When ZrGeTe in P4/nmm (+1.2% uniaxial strain along [001]) is calculated with r²SCAN+rVV10, the calculated energy gap is 0.00 eV. Experiment gives unstrained ZrGeTe (tetragonal ZrSiS-type (PbFCl-type), P4/nmm) a band gap of 0 eV (metallic, no gap). We ran DFT (r2SCAN) on Cu2SnS3 in Cm (+2% uniaxial strain along [100], other dimensions held) and found that its DOS within ~0.4 eV of E_F is 0.341 states/eV per atom, its energy difference ΔE with respect to the unstrained lattice is 2.204 meV per atom and its longitudinal stress in uniaxial tension (+) or compression (−) is 1.953 GPa.